DFT results

## tetragonal Ca₂HfPbO₆ [#123]
PBEsol0 results
calculated smallest direct gap: 3.745 eV

## trigonal Hf₃TaSe₇Te [#156], +3% uniaxial strain along [0001]
DFT-r2SCAN results
density of states within about 0.4 eV of the Fermi level: 0.255 states/eV per atom

## hexagonal Ti₉Nb [#187]
DFT-r2SCAN results
volume: 17.4 Å³/atom

## Mg2CdZn3S6 [P3m1]
mBJ results
hole mass (harmonic mean over directions): 0.826 m_e

## SnGe7 [Cm]
PET-MAD-S 1.6 (machine-learned potential) results
volume: 24.5 Å³/atom

## ZnCdSc4Se8 [C2]
DFT-PBEsol results
formation energy: -1.13 eV/atom

## trigonal W₂SSe₃ [#156], -3.6% biaxial strain in the (0001) plane, other dimensions held
GFN1-xTB (tight binding) results
electron effective mass: 0.42 m_e

## hexagonal Nb₃AlC₂ [#194]
DFT-r2SCAN results
volume: 13.4 Å³/atom

## alpha-Ti [P63/mmc], +1% biaxial strain in the (0001) plane
DFT-PBE results
remark: without LO-TO splitting
highest zone-center phonon: 189 cm-1

## cubic Ag₂SnCl₆ [#225]
DFT-PBEsol results
calculated band gap: 1.39 eV

## Heusler Co₂FeSi
DFT-PBE results
magnetic moment: 1.36 μB/atom
observed: saturation moment per atom = 1.5 μB (L2_1, ordered bulk samples)

## orthorhombic Pb₂ZrSnO₆ [#25], -1.5% uniaxial strain along [100]
DFT-r2SCAN results
calculated band gap: 3.17 eV

## tetragonal Sr₂AlTaO₆ (strontium aluminum tantalate) [#123]
DFT-PBE results
remark: doubtful
electron effective mass: 0.42 m_e

## orthorhombic LiLaVAs₂ [#47], +3.6% biaxial strain in the (100) plane
DFT-PBEsol results
longest distance from As to its first shell of neighbours: 3.229 Å
strain normal to the (100) plane: -2.358 %

## monoclinic RuNiCu₂ [#8], +1% biaxial strain in the (100) plane
DFT-PBE results
density of states within about 0.2 eV of the Fermi level: 1.175 states/eV per atom
mean Fermi velocity: 2.078 10⁵ m/s
spin polarisation near the Fermi level: -25.28 %
largest spin moment on one atom: 0.319 μB
energy relative to the unstrained cell: 2.542 meV/atom
mean in-plane stress, positive in tension: 3.350 GPa

## rhombohedral Al₈P₄Sb₃As [#160], -3% biaxial strain in the (0001) plane
mBJ results
calculated band gap: 0.74 eV

## hexagonal SiSn [#186]
DFT-PBEsol results
remark: doubtful: the gap is so narrow that the bands may be crossed or inverted
calculated band gap: 0.13 eV

## hexagonal IrRu₂Co [#187]
DFT (LDA) results
remark: doubtful: it includes the strain energy of another functional's geometry
formation energy: 0.06 eV/atom

## HfZrI8 [P2]
PBE+D3(BJ) results
volume: 39.8 Å³/atom

## AuInClBr [Amm2]
r2SCAN+rVV10 results
remark: doubtful
density of states within about 0.2 eV of the Fermi level: 0.045 states/eV per atom

## trigonal Al₃P₂As [#156], +2.25% shear strain between [1-100] and [11-20]
PBE0 results
calculated band gap: 2.63 eV

## GeS, sheet, -2.4% biaxial strain in its plane
DFT-r2SCAN results
mean distance to the nearest neighbour: 2.382 Å
height between the outermost atoms: 2.620 Å
shortest distance from S to its first shell of neighbours: 2.382 Å
longest distance from S to its first shell of neighbours: 2.414 Å

## tetragonal K₂ZrMoO₆ [#123], at 6 GPa
DFT-PBEsol results
volume: 12.7 Å³/atom

## orthorhombic Ta₂O₅ (tantalum pentoxide) [#59], +1% biaxial strain in the (001) plane
HSE06@PBE results
calculated smallest direct gap: 4.494 eV
observed: unstrained Ta2O5 (Amm2): band gap = 4.0 eV (powder, diffuse reflectance)

## rhombohedral CdCl₂ (cadmium chloride) [#166], -1.5% biaxial strain in the (0001) plane
DFT (LDA) results
energy relative to the unstrained cell: 2.354 meV/atom
mean in-plane stress, positive in tension: -1.085 GPa

## cubic LiOsGe₂O₆ [#225]
DFT-PBE results
density of states within about 0.2 eV of the Fermi level: 0.306 states/eV per atom

## Zn4WO7 [F-43m], +2% biaxial strain in the (111) plane, other dimensions held
DFT-PBE results
remark: doubtful: it includes the strain energy of another functional's geometry
energy relative to the unstrained cell: -33.98 meV/atom

## Mo3ReS7Te [Cm], +2.25% biaxial strain in the (100) plane, other dimensions held
revTPSS results
density of states within about 0.4 eV of the Fermi level: 0.253 states/eV per atom

## tetragonal K₃TaO₈ [#121], -0.75% biaxial strain in the (001) plane
DFT-r2SCAN results
lattice constant a: 6.754 Å
lattice constant c: 7.810 Å
density: 3.973 g/cm³
mean distance to the nearest neighbour: 1.832 Å
shortest distance from K to its first shell of neighbours: 2.649 Å
longest distance from K to its first shell of neighbours: 2.772 Å
observed: unstrained K3TaO8 (I-42m): a = 6.8 Å (powder X-ray diffraction)

## tetragonal Y₃Si₆N₁₁ [#100]
DFT (LDA) results
calculated band gap: 2.96 eV

## trigonal MgZnO₂ [#156]
DFT-PBEsol results
electron effective mass: 0.25 m_e

## InAl5N5P [P3m1]
PET-OMAD-S (machine-learned potential) results
formation energy: -1.07 eV/atom